Calculated properties

r2SCAN meta-GGA run on PtTl in P6_3/mmc finished: compression modulus = 107 GPa
r2SCAN meta-GGA run on Au2O4W in P-1, element: W finished: avg. screening shift (W 4f7/2) = 0.87 eV
DFT (PBEsol) run on InPd2 in Pnma finished: formation energy per atom = -0.54 eV/atom; vs expt.: formation enthalpy = -181.2 kJ/mol, or -0.6261 eV/atom (powder, 320 K, liquid-tin solution calorimetry)
r2SCAN meta-GGA run on Fe64MnSi63 in Pm-3m (remark: the magnetic order is undecided) finished: largest atomic magnetic moment = 3.37 μB, saturation magnetisation μ_0M_s = 0.04 T, abs(P(E_F)) = 23 %
r2SCAN meta-GGA run on (111)-oriented As6Mg4Rh7 surface in Im-3m (remark: on the Rh side of (111), C next to Rh, O to Mg and Rh) finished: CO2 dissociation barrier relative to the adsorbed molecule at the r2SCAN level = 1.47 eV, DFT-r2SCAN reaction barrier for CO2 dissociation starting from the free molecule and clean surface = 0.595 eV, CO2 dissociated-state energy with the fragments next to each other (r2SCAN meta-GGA) = 0.01 eV, r2SCAN transition-state energy for CO2 dissociation = 0.60 eV
r2SCAN meta-GGA run on Ca2PF in Pmmn finished: net magnetic moment μ = 0.00 μ_B/atom
r2SCAN meta-GGA run on (100)-oriented Ir3O8Sr2 surface in C2/m finished: ionization potential (IP) = 2.03 eV
an estimate of Ce³⁺'s light (r²SCAN+U ΔSCF and a learned potential's force constants, scaled to measurement) run on NaSr3TaO6 in R-3c finished: estimated Ce³⁺ 5d→4f emission energy = 2.67 eV
r2SCAN meta-GGA run on 2H-S2W in P6_3/mmc, without spin polarization finished: density = 7.19 g/cm3, energy of cohesion = 5.53 eV/atom; vs expt.: S2W (P63/mmc): cohesive energy = 5.71 eV per atom (heats of formation); S2W (tungstenite, hexagonal, P63/mmc): density = 7.5 g/cm³ (283 K)
r²SCAN+rVV10 run on CuMg3Hg12S16 in I-43m finished: cell volume per atom = 24.3 Å³ per atom
r2SCAN meta-GGA run on (104)-oriented Ir2Si2Th surface in P4/nmm finished: surface energy γ = 1.89 J/m²
r2SCAN meta-GGA run on Ti6ZnGa in Pm-3, (211) surface finished: surface energy γ = 1.96 J/m²